Crystal; Symmetry; System; Functional; Remark; Result; measured
CdAl4As4S; R3m; -; PET-OMat-S (machine-learned potential); -; bulk modulus B 63 GPa; -
InCuO (indium copper oxide); Cmme, orthorhombic; -; SCAN; doubtful: it includes the strain energy of another functional's geometry; formation energy -0.55 eV/atom; -
Te₂SnO₆; P2₁/c, monoclinic; -; PBEsol; -; avg. NN distance at the Sn site (6 neighbors) 2.066 Å; -
ordered In₀.₅Ga₀.₅N; P3m1, trigonal; -3% [11̄00] uniaxial strain; HSE06@PBE; -; calculated band gap 1.01 eV; In0.5Ga0.5N (alloy, wurtzite, P63mc): band gap 1.75 eV (film, 295 K, optical absorption)
alpha-cristobalite GeO2; P41212; -1.6% biaxial strain in the (110) plane; PBEsol; -; "E_strained − E_unstrained 1.414 meV/atom; mean in-plane stress (negative in compression) -0.645 GPa"; -
CrMoN2; P-3m1; -; PW91; -; "D(E) averaged from about 0.2 eV below to about 0.2 eV above EF 0.654 states/eV per atom; mean carrier speed at the Fermi energy 4.487 10⁵ m/s"; -
1T-tantalum diselenide; -; (0001) in-plane biaxial strain of -3%; LDA; without LO-TO splitting; highest optical phonon frequency at Γ 283 cm^-1; -
ordered CdS₀.₅Te₀.₅; P3m1, trigonal; (0001) in-plane biaxial strain of +3%; PBEsol; -; "E_strained − E_unstrained 11.92 meV/atom; mean in-plane stress (negative in compression) 2.227 GPa"; -